Computed values

Crystal	Symmetry	Theory	Longitudinal sound speed [km/s]	Speed of sound (shear) [km/s]	Debye temp. [K]	experiment
B1 lithium chloride	-	LDA	5.81	3.46	459	longitudinal speed of sound = 5.256 km/s (rock salt, 295 K, Hill average of single-crystal constants, ultrasonic pulse), transverse speed of sound = 3.108 km/s (rock salt, 300 K, Hill average of measured single-crystal constants, ultrasonic pulse), Debye temperature = 420 K
CsCl-type TmCd	-	LAK	3.41	1.90	207	-
rutile NiF2	P42/mnm	revPBE	5.72	2.97	425	longitudinal speed of sound = 6.147 km/s (rutile, 300 K, isotropic Hill average from single-crystal elastic constants, ultrasonic pulse), transverse speed of sound = 3.088 km/s (rutile, 300 K, isotropic Hill average from single-crystal elastic constants, ultrasonic pulse), Debye temperature = 461.9 K (rutile, 300 K, from elastic constants, from Hill average sound velocities at room temperature, ultrasonic pulse)
YAuGe (yttrium gold germanide)	No. 186	revPBE	3.97	2.17	259	Debye temperature = 289 K (calorimetric, T^3 term of the low-temperature specific heat)